Calculated properties

chalcopyrite-type CuPN<sub>2</sub>, ε<sub>biax</sub> = +2.4% in the (001) plane by HSE06 → calculated smallest direct gap 3.811 eV, median energy of the optical transitions 9.961 eV, energy relative to the unstrained cell 8.351 meV/atom, mean in-plane stress, positive in tension 5.877 GPa
C<sub>16</sub>H<sub>22</sub>Br<sub>6</sub>F<sub>2</sub>N<sub>2</sub>Sn in No. 2 by DD-RSH-CAM → calculated smallest direct gap 4.108 eV [measured: optical gap 2.58 eV]
In<sub>5</sub>AlP<sub>4</sub>As<sub>2</sub> in No. 156, ε<sub>biax</sub> = +1% in the (11-20) plane by HSE06 → calculated smallest direct gap 0.873 eV, energy relative to the unstrained cell 2.172 meV/atom, mean in-plane stress, positive in tension 1.345 GPa
SnS2 in P-6m2 by HSE06+D3(BJ) → calculated smallest direct gap 1.254 eV, median energy of the optical transitions 5.949 eV [measured: SnS2 (P-3m1): smallest direct gap 2.88 eV (optical measurement)]
Cs<sub>3</sub>SO<sub>4</sub>H in No. 215, +2% strain along [111], no Poisson relaxation by HSE06 → calculated smallest direct gap 4.089 eV, hole mass (harmonic mean over directions) 0.584 m_e, energy relative to the unstrained cell 0.621 meV/atom, uniaxial stress, positive in tension 0.603 GPa
Zn<sub>3</sub>STe<sub>2</sub> in No. 156 by PBEsol → calculated smallest direct gap 0.263 eV
o-hafnium dioxide in No. 29, uniaxial [001] strain of -2.25% by HLE16 → calculated smallest direct gap 4.613 eV [measured: unstrained HfO2 (monoclinic, P21/c): smallest direct gap 5.61 eV (powder, 300 K, diffuse reflectance)]
Cd<sub>2</sub>HgZn<sub>2</sub>Te<sub>5</sub> in No. 119, with the lattice vectors of Mg<sub>2</sub>HgZn<sub>2</sub>Te<sub>5</sub> by GW (G0W0 from r2SCAN) → calculated smallest direct gap 1.598 eV
HfTiMo<sub>2</sub>O<sub>10</sub> in No. 2, uniaxial [001] strain of +0.8% by r2SCAN+rVV10 → calculated smallest direct gap 2.737 eV
YGaI<sub>2</sub>Cl<sub>2</sub> in No. 2, ε<sub>biax</sub> = -2% in the (001) plane by vdW-DF → calculated smallest direct gap 1.623 eV
C<sub>12</sub>H<sub>4</sub>I<sub>4</sub>Se<sub>2</sub>S<sub>4</sub> in No. 2, under 2 GPa by ωB97X → calculated smallest direct gap 3.635 eV
C<sub>4</sub>H<sub>12</sub>I<sub>4</sub>N<sub>2</sub> in No. 2, under 9 GPa by TASK → calculated smallest direct gap 2.121 eV